Simulation summary

Within DFT-PBEsol, Ti2TaNbNi2Ga10 [I4/mmm] (remark: without LO-TO splitting) is found to have a highest zone-center phonon frequency of 284 cm-1.
Within r2SCAN+D3(BJ), C8H20AsLiO4 [C2/c] (remark: without LO-TO splitting) is found to have a highest zone-center phonon frequency of 3140 cm-1.
Zr2Rh4CoNi [Cmmm] was studied in MACE-MPA-0 (machine-learned potential) (remark: without LO-TO splitting), where its highest zone-center phonon frequency equals 209 cm-1.
ordered Mg0.25Hg0.75Se0.25Te0.75 [R3m] was studied in DFT (r2SCAN) (remark: without LO-TO splitting), where its highest zone-center phonon frequency equals 243 cm-1.
Within DFT (LDA), carbon disulfide [Cmce] (P = 2 GPa) (remark: without LO-TO splitting) is found to have a highest zone-center phonon frequency of 1550 cm-1. In the lab, CS2 (Cmce) at ambient pressure shows a highest zone-centre phonon of 1530 cm⁻¹ (ATR infrared).
C28H16S2 [P2_1/c] (P = 3 GPa) was studied in rVV10 (remark: without LO-TO splitting), where its highest zone-center phonon frequency equals 3220 cm-1.
Within DFT-PBEsol, MgSc2Se2Te2 [C2] (remark: without LO-TO splitting) is found to have a highest zone-center phonon frequency of 284 cm-1.
Ga5Al3N6As2 [Cm] was studied in PET-OMat-S (machine-learned potential) (remark: without LO-TO splitting), where its highest zone-center phonon frequency equals 695 cm-1.
Within DFT-PBEsol, PbGe4S3Te2 [I4mm] (remark: without LO-TO splitting) is found to have a highest zone-center phonon frequency of 285 cm-1.
Cs2InF5 [P4/mmm] was studied in GAM (remark: without LO-TO splitting), where its highest zone-center phonon frequency equals 456 cm-1.
Within DFT (r2SCAN), ThS2 [P4/nmm] (remark: without LO-TO splitting) is found to have a highest zone-center phonon frequency of 342 cm-1.
Within SevenNet-l3i5 (machine-learned potential), Rh5Mn [P-3m1] (remark: without LO-TO splitting) is found to have a highest zone-center phonon frequency of 316 cm-1.
Within rVV10, CrBrI2 [Cmcm] (remark: not the ground state; without LO-TO splitting) is found to have a highest zone-center phonon frequency of 287 cm-1.
Within PET-OMat-S (machine-learned potential), Ti3Co3Ge2Si [P-62m] (remark: without LO-TO splitting) is found to have a highest zone-center phonon frequency of 400 cm-1.
ordered In0.25Ga0.25Al0.5N [P3m1] was studied in DFT-PBEsol (remark: without LO-TO splitting), where its highest zone-center phonon frequency equals 761 cm-1.
ordered Rb0.5Li0.5AgTe [P-3m1] was studied in PET-MAD-S 1.6 (machine-learned potential) (remark: without LO-TO splitting), where its highest zone-center phonon frequency equals 188 cm-1.
Within DFT (r2SCAN), YCuSi [P4/nmm] (remark: without LO-TO splitting) is found to have a highest zone-center phonon frequency of 312 cm-1.
Within PET-MAD-S 1.6 (machine-learned potential), NaCaScF6 [P3] (remark: without LO-TO splitting) is found to have a highest zone-center phonon frequency of 462 cm-1.
RbMg3CdP3 [Pmm2] was studied in DFT (LDA) (remark: without LO-TO splitting), where its highest zone-center phonon frequency equals 369 cm-1.
TiAgGa [P6_3/mmc] was studied in DFT-PBEsol (remark: without LO-TO splitting), where its highest zone-center phonon frequency equals 236 cm-1.
Within HISS, Ca6Tl2O [Fm-3m] (remark: without LO-TO splitting) is found to have a highest zone-center phonon frequency of 296 cm-1.
Within PET-OMAD-S (machine-learned potential), Al3SbAs2 [P-3m1] (remark: without LO-TO splitting) is found to have a highest zone-center phonon frequency of 296 cm-1.
Au3Ge [Imm2] was studied in DFT (r2SCAN) (remark: without LO-TO splitting), where its highest zone-center phonon frequency equals 199 cm-1.
Within r2SCAN+D3(BJ), C7H7NO3S [P-1] (P = 2 GPa) (remark: without LO-TO splitting) is found to have a highest zone-center phonon frequency of 3258 cm-1.